DFT results

Bi2O2Se (space group I4/mmm)
functional: HSEsol
a-axis length: 3.844 Å
cell parameter along the c axis: 12.084 Å
expt.: a = 3.886, c = 12.207 Å (high-resolution X-ray diffraction)

cesium yttrium zinc selenide CsYZnSe3 (space group Cmcm)
functional: BEEF-vdW
a-axis length: 4.214 Å
cell length b: 16.343 Å
cell parameter along the c axis: 11.073 Å
expt.: a = 4.141, b = 15.815, c = 10.928 Å (153 K, diffraction, on the paper's own axes)

barium nickel tantalum oxide Ba3NiTa2O9 (space group P-3m1)
functional: r²SCAN+rVV10
a-axis length: 5.736 Å
cell parameter along the c axis: 7.059 Å
expt.: a = 5.755, c = 7.075 Å (diffraction)

wurtzite CdS
functional: GGA-PBEsol
a-axis length: 4.126 Å
cell parameter along the c axis: 6.704 Å
expt.: a = 4.135, c = 6.749 Å (hexagonal)

LiSrAlF6 (space group P-31c)
functional: vdW-DF2
a-axis length: 5.172 Å
cell parameter along the c axis: 10.414 Å
expt.: a = 5.084, c = 10.21 Å (LiCaAlF6 type)

BaSO4 (space group Pnma)
functional: GGA-PBE
a-axis length: 8.984 Å
cell length b: 5.548 Å
cell parameter along the c axis: 7.259 Å
expt.: a = 8.872, b = 5.452, c = 7.149 Å (powder XRD at ambient conditions, on the paper's own axes)

rhodium sulfide Rh2S3 (space group Pbcn)
functional: BLYP
a-axis length: 8.736 Å
cell length b: 6.158 Å
cell parameter along the c axis: 6.318 Å
expt.: a = 8.462, b = 5.985, c = 6.138 Å (diffraction, on the paper's own axes)

niobium nitride NbN (space group Fm-3m)
functional: AM05
a-axis length: 4.373 Å
expt.: a = 4.38 Å (B1 (rock-salt))

AlOCl (space group Pmmn)
functional: r²SCAN
a-axis length: 3.143 Å
cell parameter along the c axis: 8.046 Å
expt.: a = 3.61, b = 3.62, c = 7.67 Å (diffraction, on the paper's own axes)

Ba6SbB3S12 (space group P21/c)
functional: SCAN
a-axis length: 12.951 Å
cell length b: 21.226 Å
cell parameter along the c axis: 8.469 Å
unit-cell angle β: 101.84 deg

Au2HfAl intermetallic (space group Fm-3m)
functional: r²SCAN-L
a-axis length: 6.602 Å
expt.: a = 6.55 Å (Cu2AlMn type, from two-phase alloy of this nominal composition, X-ray powder diffraction)

CrB-type PrNi
functional: revPBE+D3
a-axis length: 3.791 Å
cell length b: 10.464 Å
cell parameter along the c axis: 4.311 Å
expt.: a = 3.831, b = 10.543, c = 4.369 Å (diffraction, on the paper's own axes)

CsCl-type LuIr
functional: GGA-PBEsol
a-axis length: 3.312 Å
expt.: a = 3.33 Å (CsCl type)

Li(H2SeO3)(HSeO3) (space group Pc)
functional: MS2
a-axis length: 5.481 Å
cell length b: 8.073 Å
cell parameter along the c axis: 7.165 Å
unit-cell angle β: 123.10 deg

uranium arsenide UAs2 (space group P4/nmm)
functional: revPBE+D3
a-axis length: 3.896 Å
cell parameter along the c axis: 7.868 Å
expt.: a = 3.962, c = 8.134 Å

yttrium iron oxide Y3Fe5O12 (space group Ia-3d)
functional: r²SCAN0
a-axis length: 12.326 Å
expt.: a = 12.345 Å (garnet, X-ray diffraction)

tetragonal ErPO4
functional: revPBE
a-axis length: 6.984 Å
cell parameter along the c axis: 6.036 Å
expt.: a = 6.851, c = 5.997 Å (diffraction)

B2 YAg
functional: GGA-PBE
a-axis length: 3.645 Å
expt.: a = 3.62 Å (CsCl type, 298 K)

cesium erbium zinc telluride CsErZnTe3 (space group Cmcm)
functional: optB88-vdW
a-axis length: 4.392 Å
cell length b: 16.766 Å
cell parameter along the c axis: 11.612 Å
expt.: a = 4.36, b = 16.706, c = 11.534 Å (153 K, diffraction, on the paper's own axes)

m-Li2ZrO3
functional: optB86b-vdW
a-axis length: 5.349 Å
cell length b: 9.059 Å
cell parameter along the c axis: 5.383 Å
unit-cell angle β: 111.52 deg
expt.: a = 5.422, b = 9.022, c = 5.419 Å (neutron powder diffraction, on the paper's own axes)

In6S7 (space group P21/m)
functional: revTPSS
a-axis length: 9.107 Å
cell length b: 3.894 Å
cell parameter along the c axis: 17.202 Å
unit-cell angle β: 101.69 deg
expt.: a = 9.088 Å (on the paper's own axes)

tetragonal TlInSe2
functional: GGA-PBEsol
a-axis length: 7.986 Å
cell parameter along the c axis: 6.812 Å
expt.: a = 8.084, c = 6.844 Å (TlSe type, 298 K, X-ray powder diffraction)

Cs (space group Im-3m)
functional: LAK
a-axis length: 6.157 Å
expt.: a = 6.13 Å (bcc, 298 K)

rock-salt SmS (space group Fm-3m), 4f electrons in the valence
functional: HSEsol
a-axis length: 5.898 Å
expt.: a = 5.97 Å (rock salt, semiconducting state)

tiemannite (HgSe)
functional: BEEF-vdW
a-axis length: 6.340 Å
expt.: a = 6.08 Å (zincblende)

RhGa3 (space group P42/mnm)
functional: r²SCAN+D4
a-axis length: 6.465 Å
cell parameter along the c axis: 6.520 Å
expt.: a = 6.481, c = 6.527 Å (powder XRD)

Li2In2SiSe6 (space group Cc)
functional: GGA-PBE
a-axis length: 12.879 Å
cell length b: 7.526 Å
cell parameter along the c axis: 12.812 Å
unit-cell angle β: 109.84 deg
expt.: a = 12.621, b = 7.379, c = 12.58 Å (single crystal, 296 K, single-crystal diffraction, on the paper's own axes)

γ-CuI (space group F-43m)
functional: RPBE
a-axis length: 6.194 Å
expt.: a = 6.043 Å (sphalerite, 298 K)

C15 RbBi2
functional: optB86b-vdW
a-axis length: 9.554 Å
expt.: a = 9.609 Å (C15)

marcasite-type OsSb2
functional: AM05
a-axis length: 5.951 Å
cell length b: 6.678 Å
cell parameter along the c axis: 3.196 Å
expt.: a = 5.941, b = 6.687, c = 3.211 Å (diffraction, on the paper's own axes)

orthorhombic SiS2 (space group Ibam)
functional: optB88-vdW
a-axis length: 5.480 Å
cell length b: 9.588 Å
cell parameter along the c axis: 5.594 Å
expt.: a = 5.564 Å (structure determination, on the paper's own axes)

theta-Fe4Al13 (space group C2/m)
functional: r²SCAN
a-axis length: 15.337 Å
cell length b: 7.990 Å
cell parameter along the c axis: 12.320 Å
unit-cell angle β: 107.78 deg
expt.: a = 15.495, b = 8.084, c = 12.491 Å (monoclinic, powder XRD, on the paper's own axes)